Calculated properties

Li<sub>2</sub>Mn<sub>2</sub>GaTe<sub>5</sub> (lithium manganese gallium telluride) (C2/m) | r2SCAN meta-GGA | atomic volume 30.4 Å³ per atom
KNaS (potassium sodium sulfide) (Pnma) | r2SCAN meta-GGA | density 2.09 g/cm^3 | signed distance to the hull of all other phases (positive above) -27 meV/atom | atomisation energy per atom 2.92 eV atom⁻¹
Dy3CoGaS7 (P63) | a test of r2SCAN's magnetic order (no splitting calculated) | mean altermagnetic spin-splitting energy calculated with the HSE06 hybrid functional 0.000 eV
LaFe2Si2 (I4/mmm), no spin | r2SCAN meta-GGA | density 6.27 g/cm^3 | atomisation energy per atom 4.94 eV atom⁻¹ | total DOS at the Fermi energy 0.533 per eV per atom
K2UReO6 (Fm-3m) | r2SCAN meta-GGA | E<sub>f</sub> -2.51 eV atom⁻¹
NbON (Pca2<sub>1</sub>) | r2SCAN meta-GGA | theoretical bandgap energy 1.63 eV [experiment: NbON (P21/c): optical gap 2.1 eV (at an unstated temperature, on a film)]
Ba-Mg-Bi compound Ba<sub>3</sub>MgBi<sub>2</sub> (P4/mmm) | DFT (PBE) | density 5.90 g/cm^3 | signed distance to the hull of all other phases (positive above) 114 meV/atom | atomisation energy per atom 2.72 eV atom⁻¹ | total DOS at the Fermi energy 0.40 per eV per atom
Na<sub>2</sub>SO<sub>4</sub> (I-42m) | DFT (PBE) | E<sub>f</sub> -1.79 eV atom⁻¹ [experiment: Na2SO4 (II): formation enthalpy -330.9 kcal/mol (298 K)]
LaRh5 (P6/mmm) | r2SCAN meta-GGA | E<sub>f</sub> -0.33 eV atom⁻¹
Cu<sub>3</sub>Fe<sub>2</sub>AlO<sub>6</sub> (copper iron aluminum oxide) (C2/m) | r2SCAN meta-GGA | largest site-resolved magnetic moment 3.87 Bohr magnetons | saturation magnetization 0.00 T | energetic preference for ferromagnetism over the lowest-lying alternative ordering -22 meV per magnetic atom
Na<sub>2</sub>Ba<sub>2</sub>SnO<sub>5</sub> (sodium barium tin oxide) (P4/mmm) | r2SCAN meta-GGA | magnetic moment 0.00 μB/atom
Hf-Ga compound Hf<sub>5</sub>Ga<sub>3</sub> (P6<sub>3</sub>/mcm) | r2SCAN meta-GGA | E<sub>f</sub> -0.51 eV atom⁻¹ [experiment: formation enthalpy -363.2 kJ/mol (298 K, direct synthesis calorimetry)]
GdFeO3-type TiYO<sub>3</sub> | r2SCAN fit to orders, Monte Carlo | T<sub>C</sub> (energy-mapping method) 133 K [experiment: Curie temperature 29 K (ferromagnetic)]
MgAuAl (Pnma) | r2SCAN meta-GGA | E<sub>f</sub> -0.52 eV atom⁻¹
LiNiFeO<sub>3</sub> (lithium nickel iron oxide) (C2) | r2SCAN+U | atomic volume 8.9 Å³ per atom
TaPt3 (Pm-3m) | DFT (PBE) | density 19.90 g/cm^3 | signed distance to the hull of all other phases (positive above) 182 meV/atom | atomisation energy per atom 6.73 eV atom⁻¹ | total DOS at the Fermi energy 1.40 per eV per atom
Li-Ta-Pd-Pt compound Li<sub>3</sub>Ta<sub>3</sub>Pd<sub>2</sub>Pt<sub>4</sub> (Cm) | r2SCAN meta-GGA | E<sub>f</sub> -0.52 eV atom⁻¹
AgReO4 (I41/amd) | r2SCAN meta-GGA | atomic volume 15.8 Å³ per atom [experiment: AgReO4 (I41/a): volume 14.18 Å³/atom (297 K, diffraction)]
beta-V<sub>2</sub>N (P-31m) | r2SCAN meta-GGA | G 150.8 GPa | Young modulus 385 GPa
SrIr<sub>2</sub>Si<sub>2</sub> (strontium iridium silicide) (I4/mmm) | r2SCAN meta-GGA | K<sub>0</sub> 115 GPa
CaCO<sub>3</sub> (P-1), no spin | r2SCAN+rVV10 | theoretical bandgap energy 5.45 eV
Na<sub>3</sub>As (sodium arsenide) (P6<sub>3</sub>cm) | r2SCAN meta-GGA | r2SCAN electronic dielectric constant 7.33
GaSrSiH (P3m1) | HSE06 hybrid DFT | theoretical bandgap energy 0.96 eV
KBe(CO3)F (P3c1) | HSE06 hybrid DFT | magnetic moment 0.00 μB/atom